Calculated properties

[r²SCAN] monoclinic NiAl3 (nickel trialuminide) (space group C2/m, #12), uniaxially strained by +2% along [100], zero transverse strain: computed VBM–CBM gap = 0.00 eV; vs experiment: unstrained NiAl3 (Pnma): band gap 0 eV (metallic, no gap)
[r²SCAN] tetragonal Sc3Cu2Al (space group P4/mmm, #123): formation energy from the elements = -0.37 eV atom⁻¹
[OFR2] cubic WSi (space group P2_13, #198): mean density of states in a window of roughly ±0.2 eV centred on EF = 0.578 states/eV per atom
[HISS+SOC] MgAgAl4 (space group C2/m): computed VBM–CBM gap = 0.00 eV
[r²SCAN] Mg6S5Se (space group P-3m1): computed minimum direct band gap = 3.623 eV
[PET-OMat-S (machine-learned potential)] pyrite-type germanium dioxide: volume per atom = 9.0 Å³ per atom; vs experiment: GeO2 (P42/mnm): volume 9.20 Å³/atom (diffraction)
[MN15] orthorhombic AlB2N3 (space group Imm2, #44), at a pressure of 4 GPa: computed minimum direct band gap = 6.499 eV
[r²SCAN] monoclinic Ca4Se2BrCl3 (space group Cm, #8): static dielectric constant κ = 6.6
[LDA] cubic BaPt4Ga (space group F-43m, #216): formation energy from the elements = -0.45 eV atom⁻¹
[LDA] triclinic CdZnI3Br (space group P1, #1) (remark: doubtful): harmonic average of the effective mass of holes over crystal directions = 0.684 m_e
[r2SCANh] CdZn4SeTe4 (space group R3m): computed minimum direct band gap = 1.362 eV
[r²SCAN] MgCdZn3Te5 (space group R3m): density = 5.217 g/cm^3, average distance from each atom to its closest neighbor = 2.682 Å, lattice parameter a = 4.421 Å, lattice constant c = 54.76 Å, ⟨d⟩ from the Te site to its 4 NNs = 2.719 Å